DFT results

Compound; Space group; Case; expt.; Theory; Remark; Result
Au5Zn; P-62m; -0.5% uniaxial strain along [0001]; -; r2SCAN; -; "lattice constant a 4.993 Å; lattice constant c 4.730 Å; density 17.08 g/cm³; mean distance to the nearest neighbour 2.851 Å; shortest distance from Au to its first shell of neighbours 2.823 Å; longest distance from Au to its first shell of neighbours 2.913 Å"
Zn2InSn2; I4/mmm; -; -; PET-OMAD-S (machine-learned potential); -; volume 23 Å³ per atom
rhombohedral SmLiSe2; R-3m; -; -; r2SCAN; -; volume 24 Å³ per atom
Mo7Co6; R-3m; +4.5% uniaxial strain along [1-100], other dimensions held; -; PBEsol; -; computed band gap 0.0 eV
SrHgAs; P-6m2; -; -; vdW-DF; -; lowest optical phonon at the zone centre (negative if imaginary) -61.02 cm⁻¹
V7Co; Im-3m; -; -; r2SCAN; -; density of states within about 0.2 eV of the Fermi level 1.225 states/eV per atom
monoclinic ordered Sn0.5Ge0.5Se0.125S0.125Te0.75; Pm; +2% biaxial strain in the (001) plane; -; PET-OMAD-S (machine-learned potential); -; volume 27 Å³ per atom
scheelite-type NaO4I; -; -0.5% biaxial strain in the (001) plane; "unstrained NaO4I (I41/a): a = 5.337, c = 11.947 Å (diffraction); unstrained NaO4I (tetragonal, I41/a): density = 4174 kg/m³ (298 K)"; PBEsol; -; "lattice constant a 5.313 Å; lattice constant c 11.77 Å; density 4.276 g/cm³; mean distance to the nearest neighbour 1.911 Å; shortest distance from Na to its first shell of neighbours 2.499 Å; longest distance from Na to its first shell of neighbours 2.554 Å"
tetragonal MnBa2SeO6; P4/mmm; on the lattice of Ba2MnTeO6; -; PBEsol+DMFT; -; "largest lasting moment of a d shell in the paramagnet 3.978 μB; largest instantaneous moment of a d shell 4.098 μB"
monoclinic Ta3SBr7; Cm; -; -; rev-vdW-DF2; -; "reflectance at 589 nm 24.98 %; refractive index at 589 nm 2.937; extinction coefficient at 589 nm 0.399; refractive index at 193 nm 2.591; extinction coefficient at 193 nm 1.680"
monoclinic ScLu3Ge4; Cm; +2% biaxial strain in the (010) plane, other dimensions held; -; r2SCAN; -; computed band gap 0.0 eV
hexagonal NiRuCo4; P-6m2; -; -; PBEsol; -; bulk modulus 251 GPa
monoclinic VTaNb3N5; Cm; -; -; PBEsol; -; volume 10 Å³ per atom
tetragonal CaRbCl3; P4/mbm; -; -; PBEsol; doubtful; hole mass (harmonic mean over directions) 1.664 m_e
Hg2Be4Se3Te3; P3m1; -; -; PET-OMat-S (machine-learned potential); -; lowest optical phonon at the zone centre (negative if imaginary) 17.33 cm⁻¹
tetragonal CoHf4Zr; P4/mmm; +2.4% uniaxial strain along [001], other dimensions held; -; r2SCAN; -; "mean distance to the nearest neighbour 2.935 Å; shortest distance from Zr to its first shell of neighbours 3.172 Å; longest distance from Zr to its first shell of neighbours 3.282 Å"